compound	symmetry	case	observed	theory	remark	result
orthorhombic Sr(OH)₂	#62	geometry optimized with r2SCAN	-	diffusion Monte Carlo	-	cohesion energy 4.39 eV/atom
monoclinic MnSiO₃	#14	-	-	DFT (r2SCAN)	-	local spin moment on Mn 4.19 μ_B
NaCl-type CaSe	-	-	band gap = 3.85 eV (NaCl structure, 2 K, indirect, X-Gamma)	BEEF-vdW	-	calculated band gap 2.29 eV
rhombohedral Bi₂MnTe₄	#166	-	-	PBE+D3	D3 may have made this false	formation energy -0.21 eV/atom
cubic GaV₄Se₈	-	-	a = 10.135 Å (diffraction)	r2SCAN+D3	-	unit-cell parameter a 10.125 angstrom
monoclinic CuMnO₂	#12	-	a = 5.592, b = 2.883, c = 5.892 Å (on the paper's own axes)	DFT-PBE	-	unit-cell parameter a 5.710 angstrom; lattice constant b 2.884 angstrom; c 5.920 angstrom; crystallographic angle β 103.69 °
zabuyelite (Li₂CO₃)	#15	-	optical gap = 7.5 eV (roughly, between 7.1 and 7.6 eV by the onset's assumed shape, at 295 K, by reflection electron energy loss spectroscopy)	HSEsol	-	calculated band gap 7.22 eV
trigonal Ce₂O₃	#164	-	a = 3.892, c = 6.059 Å (hexagonal)	SCAN	-	unit-cell parameter a 3.858 angstrom; c 6.050 angstrom
wurtzite ZnS	-	-	a = 3.822, c = 6.26 Å (wurtzite, 300 K)	AM05	-	unit-cell parameter a 3.794 angstrom; c 6.217 angstrom
rock-salt VO	#225	-	volume = 8.74 Å³/atom (diffraction)	BEEF-vdW	-	V/N 9.9 Å³/atom
D024 HfPd3	P63/mmc	-	formation enthalpy = -354 kJ/mol	PBE0	-	formation energy -1.03 eV/atom
Heusler Rh2CuSn	Fm-3m	-	-	r2SCAN+rVV10	-	formation energy -0.39 eV/atom
monoclinic K₂CuIn₃Se₆	#15	-	-	HSE06+D3	it relaxed far from the starting structure	calculated minimum direct band gap 1.98 eV
cubic UO₂	-	-	ordered moment = 1.82 μB (for U, neutron diffraction)	DFT-PBE	-	local spin moment on U 1.67 μ_B
tetragonal HgIn₂Se₄	#82	-	-	r2SCAN+rVV10, corrected for spin-orbit coupling	-	formation energy -0.58 eV/atom
2H-WSe2	P63/mmc	-	formation enthalpy = -185.5 kJ/mol (powder, 298.15 K, fluorine combustion calorimetry)	r2SCAN+rVV10	-	formation energy -0.61 eV/atom
tetragonal CsPb₂Br₅	-	-	-	r2SCAN-L	-	calculated minimum direct band gap 3.47 eV
ilmenite MgTiO₃	-	-	bulk modulus = 161 GPa (single crystal, high-pressure single-crystal X-ray diffraction)	BEEF-vdW	-	B0 157 GPa
hexagonal Er	#194	-	ordered moment = 9 μB (hcp, for Er, neutron diffraction)	revTPSS	4f moments left out	local spin moment on Er 0.00 μ_B
C14 TiMn₂	-	-	-	revPBE	-	local spin moment on Ti 0.11 μ_B; local spin moment on Mn 0.80 μ_B
hexagonal BiTeCl	#186	-	formation enthalpy = -165 kJ/mol (give or take 0.023, at 298 K, from vapour pressures)	B3LYP	-	formation energy -0.63 eV/atom
orthorhombic Ba₂YCu₃O₇	#47	-	volume = 13.30 Å³/atom (diffraction)	r2SCAN+D4	-	V/N 13.1 Å³/atom
cubic EuB₆	#221	-	bulk modulus = 167 GPa (200 K, from elastic constants)	PBE0	-	B0 155 GPa
wurtzite-stannite Cu₂MgSiS₄	-	-	-	LAK	-	formation energy -0.88 eV/atom
Mn7SiO12	I41/acd	-	formation enthalpy = -4260 kJ/mol (braunite, 298.15 K)	DFT-PBE	-	formation energy -1.78 eV/atom
monoclinic KZn₄(BO₃)₃	#13	geometry optimized with r2SCAN	-	r2SCAN0	-	calculated minimum direct band gap 5.83 eV
tetragonal scheelite BiVO4	I41/a	-	BiVO4 (phase not stated): refractive index = 2.45 (at 670 nm, mean index)	RPBE	of the electrons alone, at long wavelengths	refractive index 2.61; refractive index anisotropy (Δn) 0.217
C15 ScIr₂	#227	-	volume = 16.53 Å³/atom (diffraction)	optB86b-vdW	-	V/N 16.6 Å³/atom
galena (PbS)	#225	cell and ions relaxed in r2SCAN+rVV10	smallest direct gap = 0.41 eV (rocksalt, 300 K, direct)	LC-ωPBE	-	calculated minimum direct band gap 4.66 eV
monoclinic Sm₂Mn₃Sb₄S₁₂	#12	-	volume = 22.05 Å³/atom (293 K, diffraction)	BLYP	-	V/N 26.8 Å³/atom
orthorhombic PdSe2	Pbca	-	volume = 21.20 Å³/atom (diffraction)	vdW-DF2	-	V/N 25.9 Å³/atom
orthorhombic CaBi₂	#63	-	a = 4.721, c = 4.619 Å (ZrSi2-type orthorhombic, 273 K, Cmcm setting, powder X-ray diffraction, on the paper's own axes)	RPBE	-	unit-cell parameter a 4.854 angstrom; lattice constant b 17.434 angstrom; c 4.640 angstrom